| compound | space group | case | method | remark | result | experiment |
|---|---|---|---|---|---|---|
| ordered NaIn0.5Al0.5 | F-43m | at the lattice parameters of Na2InGa | GGA-PBEsol | - | bulk modulus 31 GPa | - |
| ordered KTa0.5Nb0.5O3 | P4/mmm | pressurized to 4 GPa | HSE06@PBE | - | calculated smallest direct gap 3.920 eV | - |
| bismuth monoselenide | P21/c | - | PET-OMAD-S (machine-learned potential) | doubtful: it includes the strain energy of another functional's geometry | formation energy -0.2 eV per atom | BiSe (P-3m1): formation enthalpy -48.1 kJ/mol, or -0.249 eV/atom (298.15 K, direct synthesis calorimetry) |
| Hf3Ti4N7 | R-3m | - | PET-MAD-S 1.6 (machine-learned potential) | - | bulk modulus 245 GPa | - |
| ordered CoGe0.25Si0.75 | R3 | -1.5% biaxial strain parallel to (0001) | SevenNet-0 (machine-learned potential) | - | volume 11 Å³ per atom | - |
| Hf5SnN6 | C2/m | +1.2% biaxial strain parallel to (010) | MACE-MPA-0 (machine-learned potential) | - | volume 12 Å³ per atom | - |
| In2AlAs3 | P3m1 | - | r2SCAN+rVV10 | - | volume 26 Å³ per atom | - |
| Al2NP | R3m | - | PET-OMat-S (machine-learned potential) | - | bulk modulus 110 GPa | - |
| WC-type CrC | P-6m2 | - | GGA-PBEsol | - | volume 8 Å³ per atom | - |
| CdHg2ZnS4 | Amm2 | +4.5% biaxial strain in the (100) plane, other dimensions held | PET-OMAD-S+D3(BJ) (machine-learned potential) | - | energy relative to the unstrained cell 40.27 meV/atom; mean in-plane stress, positive in tension 5.726 GPa | - |
| AlScO3 | P3m1 | - | LDA | - | formation energy -3.5 eV per atom | - |
| aluminum niobate | P-4m2 | - | RPBE | - | volume 10 Å³ per atom | - |
| FeCoPt2 | Cmmm | applied [001]–[010] shear of +4.5% | GGA-PBEsol | - | density of states within about 0.4 eV of the Fermi level 0.995 states/eV per atom; spin polarisation near the Fermi level -46.84 %; largest spin moment on one atom 2.953 μB; energy relative to the unstrained cell 11.62 meV/atom; shear stress 6.255 GPa | - |
| Bi5SbSeTe8 | - | two-dimensional crystal, ε = +1.5% along the shortest lattice translation, zero transverse strain | PBE0@PBE | - | electron affinity 4.2 eV | - |
| ZrGa2-type TiAl2 | - | uniaxial [010] strain of +2%, laterally clamped | EAM (force field) | - | energy relative to the unstrained cell 3.625 meV/atom; uniaxial stress, positive in tension 3.384 GPa | - |
| KWO3 | Pm-3m | - | GGA-PBEsol | - | formation energy -2.2 eV per atom | - |
| rock-salt ScN | Fm-3m | on the lattice of HfN | GGA-PBEsol | - | bulk modulus 192 GPa | ScN (Fm-3m): bulk modulus 221 GPa (powder, synchrotron XRD in a diamond anvil cell to 53.9 GPa) |
| NbSiC2 | P3m1 | [0001] axis strained uniaxially by +1.2% | r²SCAN | - | density of states within about 0.4 eV of the Fermi level 0.203 states/eV per atom; energy relative to the unstrained cell 2.055 meV/atom; uniaxial stress, positive in tension 4.715 GPa | - |
| GeSb2S4 | R3m | - | LAK | - | hole mass (harmonic mean over directions) 0.362 m_e | - |
| ordered WSe1.75Te0.25 | P3m1 | - | PBE0@PBE | - | calculated band gap 1.7 eV | - |
| Sr3Sn2O7 | I4/mmm | - | PBEsol+U | - | calculated smallest direct gap 2.437 eV | - |
| ordered HgS0.5Se0.25Te0.25 | P3m1 | - | GGA-PBE | - | bulk modulus 42 GPa | - |
| PbCdGeSe4 | I-4 | - | GGA-PBEsol | - | mean electron effective mass 0.69 electron masses | - |
| CdZnS2 | P-4m2 | P222 order | MACE-MPA-0 (machine-learned potential) | - | energy relative to the P-4m2 order 0.000 meV/atom | - |
| MgCoNi2C | P4/mmm | applied [100]–[001] shear of +4.5% | GGA-PBEsol | - | mean distance to the nearest neighbour 2.010 Å; shortest distance from C to its first shell of neighbours 1.839 Å; longest distance from C to its first shell of neighbours 1.897 Å | - |
| niobium phosphide | P63/mmc | - | GGA-PBE | - | bulk modulus 137 GPa | NbP (I41md): bulk modulus 207 GPa (synchrotron XRD in a diamond anvil cell) |
| Sc5InAlN7 | Cm | - | revPBE | - | hole mass (harmonic mean over directions) 0.572 m_e | - |
| Rh2AuAg | P2/m | - | MACE-MPA-0 (machine-learned potential) | - | shear modulus (Hill average) 61.72 GPa; Young's modulus (Hill average) 164.7 GPa; Poisson's ratio (Hill average) 0.334; longitudinal speed of sound in a polycrystal 4.306 km/s; transverse speed of sound in a polycrystal 2.150 km/s; elastic Debye temperature 285.7 K | - |
| Co7Ni | Pmm2 | - | GGA-PBEsol | - | net magnetic moment 1.5 μB per atom | - |
| Cu2HgSnSe4 | I-4 | +1% biaxial strain parallel to (001) | PBEsol+D3(BJ) | - | energy relative to the unstrained cell 0.715 meV/atom; mean in-plane stress, positive in tension 0.468 GPa | - |
| PbGeCO | P3m1 | - | r2SCAN+rVV10 | doubtful | density of states within about 0.2 eV of the Fermi level 0.136 states/eV per atom | - |
| O2-LCO | P63mc | -2.25% biaxial strain parallel to (0001) | GW (G0W0@PBE) | - | calculated smallest direct gap 2.248 eV | - |